Simulation summary

Task: estimate the DFT-PBE result for SrS (strontium monosulfide) (No. 225) (in the SrSe lattice).
Answer: mean electronic relative permittivity 4.480, long-wavelength refractive index (mean over directions) 2.116 and birefringence (extraordinary less ordinary index) 0.000
As measured, unstrained SrS (Fm-3m) has a refractive index of 2.107 (at 589 nm, tabulated sodium D-line value). As measured, unstrained SrS (rock-salt, Fm-3m) has an electronic permittivity of 4.4.

Q: What does DFT-PBEsol give for In<sub>9</sub>Co<sub>2</sub>K (No. 191) (-1.5% biaxial strain parallel to (10-10))?
A: The volume is 22 Å³/atom.
Experimentally, unstrained In9Co2K (P6/mmm) has a volume of 23.63 Å³/atom (293 K, diffraction).

Q: What does DFT-PBEsol give for CuZnMg (No. 74) (remark: doubtful: it includes the strain energy of another functional's geometry)?
A: The formation energy is -0.2 eV/atom.

Q: What does DFT-PBEsol give for MnTe (I-4m2) (at 3 GPa) (remark: doubtful)?
A: The lattice constant c is 5.839 Å.